First-principles data

YNbO4 (Cmmm, #65)
functional: PBE
formation energy: -3.02 eV per atom

V2FeNi3Ga2 (Pn-3m, #224)
functional: PBE
formation energy: -0.27 eV per atom

α-SnO (P4/nmm, #129)
functional: PBEsol+D3
formation energy: -1.38 eV per atom
lab value: formation enthalpy = -285.8 kJ/mol (298 K, Barin thermochemical tables)

TeMoO6 (P4/mmm)
functional: PBE
formation energy: -0.97 eV per atom

NbVC2 (R-3m, #166)
functional: r2SCAN
formation energy: -0.60 eV per atom

NdFe12C6 (R-3m, #166)
functional: PBE
formation energy: 0.01 eV per atom

zinc blende InSb
functional: PBEsol
formation energy: -0.07 eV per atom
lab value: formation enthalpy = -30.5 kJ/mol (298.15 K)

ScAlO3 (I4/mcm, #140)
functional: WC
remark: doubtful: it includes the strain energy of another functional's geometry
formation energy: -3.16 eV per atom

NbSiC2 (P3m1, #156)
functional: PBEsol
formation energy: 0.03 eV per atom

CdMnSSe (Cm, #8)
functional: PBEsol
formation energy: -0.47 eV per atom

SiGe (Pmma, #51)
functional: r2SCAN
formation energy: 0.01 eV per atom

HgMg2SeTe2 (P3m1, #156)
functional: PBEsol
formation energy: -0.69 eV per atom